Calculated properties

cubic vacancy-ordered double perovskite Rb2TeI6 by PBE+D3 -> E_form -0.78 eV atom⁻¹
tetragonal Pb2CsBr5 by rev-vdW-DF2 -> unit cell dimension a 8.491 angstrom, c-axis length 14.956 angstrom [experiment: a = 8.476, c = 15.197 Å (powder XRD)]
marcasite-type OsP2 by LAK -> mean atomic volume 15.0 Å3/atom [experiment: volume = 14.45 Å³/atom (120 K, diffraction)]
La4Cu6MnS10 (space group P-1) by DFT-HSE06 (remark: in its own antiferromagnetic order) -> magnetic moment 0.00 Bohr magnetons per atom
Zr2Nd2O7 (space group No. 227) by BEEF-vdW -> mean atomic volume 14.3 Å3/atom [experiment: volume = 13.86 Å³/atom (diffraction)]
half-Heusler SnNiHf by vdW-DF2 -> unit cell dimension a 6.262 angstrom [experiment: a = 6.08 Å (half-Heusler, MgAgAs type)]
vacancy-ordered double perovskite Cs2TeBr6 (space group No. 225) by MS2 -> mean atomic volume 37.9 Å3/atom [experiment: volume = 35.71 Å³/atom (diffraction)]
CrCl3 (space group No. 12) by DFT-r2SCAN -> spin moment at the Cr site 2.71 Bohr magnetons [experiment: CrCl3 (R-3): ordered moment = 2.86 μB (single crystal, for Cr, 5.5 K, single-crystal neutron diffraction)]
CrOCl (space group No. 59) by revPBE (remark: it relaxed far from the starting structure; from a calculation that gave no moduli) -> elastic modulus C11 122 GPa, elastic modulus C12 23.9 GPa, elastic modulus C13 0.1 GPa, elastic modulus C33 0.4 GPa, elastic modulus C44 0.1 GPa, elastic modulus C66 41.4 GPa
B2 PdAl (space group Pm-3m) by DFT-r2SCAN -> mean atomic volume 14.2 Å3/atom
B2 CdTm by rev-vdW-DF2 -> unit cell dimension a 3.658 angstrom [experiment: a = 3.663 Å (CsCl type, 298 K)]
RbPSe6 (space group No. 29) by AM05 -> unit cell dimension a 12.270 angstrom, lattice constant b 7.012 angstrom, c-axis length 11.479 angstrom [experiment: a = 11.776, b = 6.858, c = 11.46 Å (293 K, diffraction, on the paper's own axes)]
ZrS3 (space group No. 11) by vdW-DF-cx -> E_form -1.33 eV atom⁻¹ [experiment: formation enthalpy = -619.8 kJ/mol (powder, assessed value from Chemical Thermodynamics of Zirconium)]
CdEuGeS4 (space group No. 40) by DFT-PBEsol -> E_form -0.99 eV atom⁻¹
spinel Cr2CoO4 by RPBE -> total (electronic + ionic) dielectric constant 17.6
Pd3Lu (space group No. 221) by DFT-r2SCAN -> unit cell dimension a 4.055 angstrom [experiment: a = 4.029 Å (diffraction)]